Simulation summary

Formula; Symmetry; Case; experiment; Method; Remark; Result
BiSb3Te6; -; I substituting for Te (site 2 of 6) in a sheet, 1 in 12; -; RPBE; doubtful; work function 3.95 eV
HfGe2SiO8; Pmmm; -; -; PBE; -; calculated band gap 1.60 eV
ordered Mg3PSb0.5As0.5; C2/m; -; -; PBE; -; density of states within about 0.4 eV of the Fermi level 0.165 states/eV per atom
Zn2SSe; P-4m2; neutral Zn vacancy, 32-atom cell, from the pure elements; -; SevenNet-l3i5 (machine-learned potential); -; formation energy 3.22 eV
ZrTaB2; R-3m; -; -; PBE; -; bulk modulus 203 GPa
ordered Ba0.5Sr0.5Zr0.5Ti0.5O3; Pmm2; -; -; MACE-MPA-0 (machine-learned potential); doubtful: the cell and its end members may not have kept one structure; energy of mixing from Ba2ZrTiO6 and Sr2ZrTiO6 in the P4mm structure 3.953 meV/atom
fluorite-type CuAl2; -; substitutional germanium on the aluminum site, doped with 12.5% germanium; -; LDA; doubtful; density of states within about 0.4 eV of the Fermi level 0.289 states/eV per atom
(111) CuTa3 surface; Pm-3m; 7.0 Å thick film; -; r²SCAN; doubtful: it includes the strain energy of another functional's geometry; surface energy 2.45 J/m2
BiSnCu2; P-6m2; neutral bismuth on the tin site, 32-atom cell, μ_i = μ_i(pure element); -; PBEsol; -; formation energy 0.18 eV
SnTiNiCoO6; R3; -; -; PBEsol; -; "largest spin moment on one atom 2.545 μB; energy of mixing from Ni2TiSnO6 and Co2TiSnO6 in the R3 structure 8.042 meV/atom"
ordered Sn0.5Ge0.5; Imm2; substitutional arsenic on the germanium site (site 3 of 5), 1 of 15 replaced; -; r²SCAN; -; density of states within about 0.4 eV of the Fermi level 0.129 states/eV per atom
α-SnSe; -; two-dimensional crystal, 1-layer-thick film; SnSe (orthorhombic (GeS-type, Pnma)): electron affinity 4.03 eV ((100) face, photoemission plus optical absorption); rev-vdW-DF2; -; electron affinity 3.55 eV